| crystal | symmetry | system | theory | remark | result | experiment |
|---|---|---|---|---|---|---|
| 2H-copper gallium oxide | - | - | HSE06 hybrid DFT | doubtful | hole eff. mass (directional harmonic avg.) 2.583 mₑ | - |
| monoclinic Al3ZrHf | C2 | 4/4 superlattice | r2SCAN meta-GGA | - | average distance d_avg from Zr to the 13 nearest atoms 3.086 angstrom; average distance d_avg from Hf to the 13 nearest atoms 3.077 angstrom | - |
| LaPt2Ga2 | P4/nmm | - | r2SCAN meta-GGA | - | mean density of states in a window of roughly ±0.4 eV centred on EF 0.625 states/eV per atom | - |
| rhombohedral CsSbS2 | R3m | - | AM05 | - | computed energy gap 0.63 eV | - |
| orthorhombic CoScBC | Pmm2 | 3/3 superlattice | HSE06 hybrid DFT | - | cell volume per atom 10.9 Å3/atom | - |
| cubic CoCr3 | Pm-3n | - | MS0 | - | mean density of states in a window of roughly ±0.4 eV centred on EF 0.913 states/eV per atom; DOS spin polarization near EF 16.29 %; largest single-site spin moment (m_max) 1.276 Bohr magnetons | - |
| Ni2SnTe2 | - | sheet | rev-vdW-DF2 | - | WF 5.13 eV | - |
| cubic CuCo4Ta | F-43m | - | PET-OMat-S (machine-learned potential) | - | formation energy -0.08 eV atom⁻¹ | - |
| marcasite osmium dinitride | - | - | PET-OMat-S (machine-learned potential) | - | formation energy 0.46 eV atom⁻¹ | - |
| FrKAg2Te2 | P-3m1 | - | PET-MAD-S 1.6 (machine-learned potential) | - | bulk modulus 24 GPa | - |
| tetragonal Cr2LuYO8 | I-4m2 | 1/1 superlattice | DFT (PBEsol) | - | formation energy -2.68 eV atom⁻¹ | - |
| monoclinic Cd2Zn2SSeTe2 | C2 | 1/1 superlattice | PET-MAD-S 1.6+D3(BJ) (machine-learned potential) | - | isotropic shear modulus μ (Hill approximation) 19.47 GPa; Young's modulus (Voigt–Reuss–Hill average) 51.91 GPa; highest zone-center phonon frequency of the computed cell 278.9 cm-1; Poisson's ratio νH in the Hill approximation 0.333; isotropic aggregate VP 3.752 km s⁻¹; polycrystalline transverse sound velocity 1.876 km s⁻¹ | - |
| orthorhombic MgAsP | I212121 | 1/1 superlattice | HSEsol | - | electron effective mass m* 0.19 mₑ | - |
| RbKH2S2O6 | P1 | 1 + 1 superlattice | HSE06 hybrid DFT | - | cell volume per atom 15.0 Å3/atom | - |
| trigonal AlTiNa2Te4 | P-3m1 | 1/1 superlattice | vdW-DF2 | - | formation energy -0.73 eV atom⁻¹ | - |
| hexagonal CrVTi10 | P-62m | 1/1 superlattice | DFT (PBEsol) | - | mean density of states in a window of roughly ±0.4 eV centred on EF 1.414 states/eV per atom; DOS spin polarization near EF 8.11 %; largest single-site spin moment (m_max) 1.774 Bohr magnetons | - |
| orthorhombic Au2V | Immm | - | r2SCAN meta-GGA | doubtful: it relaxed to a cell whose proportions differ from the given one's by over 8% | cell volume per atom 16.7 Å3/atom | Au2V (Cmcm): volume = 15.93 Å³/atom (diffraction) |
| tetragonal AgAu4Nb | P4/mmm | - | GAM | - | mean density of states in a window of roughly ±0.4 eV centred on EF 0.519 states/eV per atom | - |
| orthorhombic Hg2ZnSSe2 | Cmc21 | - | GW (G₀W₀@r²SCAN) | - | computed energy gap 0.53 eV | - |
| tetragonal CoIrGe | P4/nmm | - | PET-OMat-S (machine-learned potential) | - | bulk modulus 211 GPa | - |
| hexagonal BaCsSb | P63/mmc | - | HSEsol | - | cell volume per atom 40.5 Å3/atom | - |
| tetragonal Al2NiMn | P4/mmm | - | DFT (PBEsol) | - | formation energy -0.47 eV atom⁻¹ | - |
| Ca2Mg4Se3S3 | P2/m | 1 + 1 superlattice | HSE06 hybrid DFT | - | hole eff. mass (directional harmonic avg.) 0.447 mₑ | - |
| cubic AlIrFeTi | F-43m | - | WC | doubtful: it includes the strain energy of another functional's geometry | formation energy -0.82 eV atom⁻¹ | - |
| rhombohedral Ag3Mg3Pt2 | R-3m | 1/1 superlattice | TM | - | reflectance at 589 nm 60.18 %; 589 nm refractive index 2.087; k (589 nm) 3.381; 193 nm refractive index 1.080; k (193 nm) 1.459 | - |
| Ta2Te2Se3S3 | Pm | 1 + 1 superlattice | WC | - | mean density of states in a window of roughly ±0.4 eV centred on EF 0.311 states/eV per atom | - |
| LaNiSnGe | Cmcm | - | DFT-LDA | - | mean density of states in a window of roughly ±0.4 eV centred on EF 0.449 states/eV per atom | - |
| tetragonal Pd3Sc2Y | P4/mmm | - | DFT-LDA | - | mean density of states in a window of roughly ±0.4 eV centred on EF 0.703 states/eV per atom | - |
| monoclinic InSH | Pm | - | RPA@r²SCAN | - | formation energy -0.47 eV atom⁻¹ | - |
| tetragonal Cu2CaSr3Sb2 | P-4m2 | - | r2SCAN meta-GGA | - | cell volume per atom 29.0 Å3/atom | - |
| hexagonal Ni2Ru3Y | P6/mmm | - | r2SCAN meta-GGA | - | mean density of states in a window of roughly ±0.4 eV centred on EF 1.077 states/eV per atom | - |
| Gd2VAsO8 | Pmma | 2 + 2 superlattice | r2SCAN meta-GGA | - | total magnetic moment per atom 1.17 μB/atom | - |